DFT results

Crystal  Symmetry  measured  Method  Mean atomic volume [Å³ per atom]
LiInTeS4  Imma  -  r²SCAN  22.9
Ba3MnS5  I4/mcm  -  r2SCAN+rVV10  26.7
Cu2Zn6Al  C2/m  -  r²SCAN  13.9
CoFeGe2O6  C2/c  -  r2SCAN+U  11.2
Na3YSb2Te6  C2/m  -  r2SCAN+rVV10  31.2
Ni3Rh3Se8  R-3m  -  r²SCAN  18.4
ScTa2Ir9  P4/mmm  -  r²SCAN  14.9
RbCuCrF6  C2  -  r2SCAN+U  15.0
La3Ni7Au2  R-3m  -  r²SCAN  16.5
C6H3N3O9  P21  volume = 10.94 Å³/atom (293 K, diffraction)  r2SCAN+rVV10  10.2
Y3Ag3SnS8  R-3m  -  r²SCAN  22.6
TiRh4  I4/m  -  r²SCAN  14.0
K2HfH6  P-62m  -  r²SCAN  12.5
Sr2ScGaTe5  Cmc2_1  -  r2SCAN+rVV10  31.8
LaMgAl4  P6/mmm  -  r²SCAN  21.3
CoNb2Se4S2  C2/m  -  r2SCAN+rVV10  20.7